Calculated properties

Task: estimate the DFT-r2SCAN result for Sr2Pd6Cu3Ag (space group P-6m2).
Answer: formation enthalpy -0.4 eV per atom

Q: What does HISS give for a neutral Ni vacancy in SrPtNiGa2 (space group P4/nmm) (30-atom cell)?
A: The electronic density of states near the Fermi level (within about 0.4 eV) is 0.368 states/eV per atom.

Task: estimate the DFT-PBEsol result for the neutral Mn_{Cr} defect in CrMn₂Si (space group P4/mmm) (32 atoms per supercell).
Answer: electronic density of states near the Fermi level (within about 0.4 eV) 0.786 states/eV per atom, spin polarisation in the vicinity of the Fermi level 3.14 %, total spin magnetic moment of the cell 1.64 μ_B and largest local spin magnetic moment μ_spin 1.525 μ_B

Q: What does DFT-PBEsol give for Ni₇GaP₂ (space group I4/mmm)?
A: The electronic density of states near the Fermi level (within about 0.2 eV) is 0.533 states/eV per atom, the Hill shear modulus is 82.50 GPa, the polycrystalline Young's modulus (Hill) is 218.7 GPa, the elastic stiffness constant C11 is 311.0 GPa, the elastic stiffness constant C12 is 149.8 GPa and the elastic stiffness constant C13 is 165.5 GPa.

Task: estimate the DFT-r2SCAN result for a (100)-oriented surface of Ti₄MoIr₃ (space group I4/mmm) (10.9 Å thin film).
Answer: electronic density of states near the Fermi level (within about 0.2 eV) 0.560 states/eV per atom

Q: What does r2SCAN+rVV10 give for a (010)-oriented surface of HfTiSi₂O₈ (space group Immm) (9.4 Å thin film) (remark: doubtful: it includes the strain energy of another functional's geometry)?
A: The surface formation energy is 1.4 J/m2.

Task: estimate the DFT-r2SCAN result for the Ge_{In} defect (site 2 of 3) in Ag₂In₅ (space group I4/mmm) (substitution level 1/25).
Answer: doped-site bond distance d_avg, averaged over the 13 nearest neighbours 3.191 Å and relative change in volume per atom -0.663 %

Task: estimate the DFT-PBEsol result for YScInN₃ (space group Pmmn).
Answer: volume 13 Å³/atom

Task: estimate the DFT-r2SCAN result for a (110)-oriented surface of ZrTi₃Nb₃ (space group P2₁/m) (7.7 Å thin film).
Answer: electronic density of states near the Fermi level (within about 0.2 eV) 1.298 states/eV per atom

Q: What does DFT-r2SCAN give for a (10-10)-oriented surface of La₂Rh₃Zn (space group P6₃/mmc) (9.6 Å thin film)?
A: The electronic density of states near the Fermi level (within about 0.2 eV) is 0.658 states/eV per atom.

Task: estimate the HSE12s result for a (10-10)-oriented surface of Cu₅Si (space group P-62m) (3.8 Å thin film).
Answer: work function φ 3.9 eV

Task: estimate the LDA (VWN) result for 1T-TiSe2 (space group P-3m1).
Answer: electronic density of states near the Fermi level (within about 0.4 eV) 0.397 states/eV per atom

Task: estimate the DFT-r2SCAN result for I substituting for Se (site 3 of 3) in Cu3PSe4 (space group Pmn21) (1 in 16).
Answer: calculated maximum gap around the Fermi energy 0.269 eV and calculated highest occupied to lowest unoccupied eigenvalue gap 0.000 eV
Experiment gives Cu3PSe4 (Pmn21) an optical gap of 1.4 eV (at room temperature, by diffuse reflectance, on a powder).

Q: What does EAM (force field) give for CoNiCu3 (space group R3m) (remark: without LO-TO splitting)?
A: The highest-frequency Γ mode without LO–TO splitting is 285 cm⁻¹.

Task: estimate the DFT-r2SCAN result for the Mg_{Bi} defect in SrBi₂O₆ (space group P-31m) (substitution level 1/6).
Answer: total spin magnetic moment of the cell 3 μ_B and largest local spin magnetic moment μ_spin 0.470 μ_B

Task: estimate the r2SCAN+SOC result for a (110)-oriented surface of TaWSi₄ (space group P4/mmm) (11.4 Å thin film).
Answer: electronic density of states near the Fermi level (within about 0.2 eV) 0.503 states/eV per atom

Q: What does DFT-PBEsol give for ZrPtNi4 (space group F-43m)?
A: The Poisson's ratio from the Hill-averaged bulk and shear moduli is 0.296, the polycrystalline longitudinal elastic wave velocity vl is 5.658 km/s, the speed of sound (shear waves, polycrystal) is 3.046 km/s and the elastic Debye temperature θD is 436.2 K.

Q: What does DFT-r2SCAN give for Ga substituting for Pb in La5Pb3S (space group P63/mcm) (1 in 12)?
A: The ΔE_sub is 0.9 eV.

Task: estimate the rev-vdW-DF2 result for IrNiSi₄ (space group R-3m) (remark: doubtful: it includes the strain energy of another functional's geometry).
Answer: formation enthalpy -0.4 eV per atom

Task: estimate the DFT (LDA) result for Bi₆MoO₁₂ (space group R-3).
Answer: calculated maximum gap around the Fermi energy 1.855 eV and calculated highest occupied to lowest unoccupied eigenvalue gap 1.855 eV

Task: estimate the DFT-r2SCAN result for KTaO3 (space group P4mm).
Answer: volume 13 Å³/atom
In experiments on KTaO3 (Pm-3m), the volume is 12.69 Å³/atom (298 K, diffraction).

Q: What does DFT-r2SCAN give for half-Heusler NiMnSb?
A: The electronic density of states near the Fermi level (within about 0.4 eV) is 0.316 states/eV per atom, the spin polarisation in the vicinity of the Fermi level is 52.62 % and the largest local spin magnetic moment μ_spin is 3.955 μ_B.
Experimentally, it has an ordered moment of 3.85 μB (for Mn, XMCD sum rules).

Q: What does DFT-PBEsol give for the Ge_{P} defect in ordered InP₀.₅Sb₀.₅ (space group P3m1) (substitution level 1/9)?
A: The ΔE_sub is 0.5 eV.

Q: What does DFT-HSE06 give for the (100) surface of SrMg2Rh2 (space group P4/mbm) (11.6 Å film) (remark: doubtful: it includes the strain energy of another functional's geometry)?
A: The surface formation energy is 1.3 J/m2.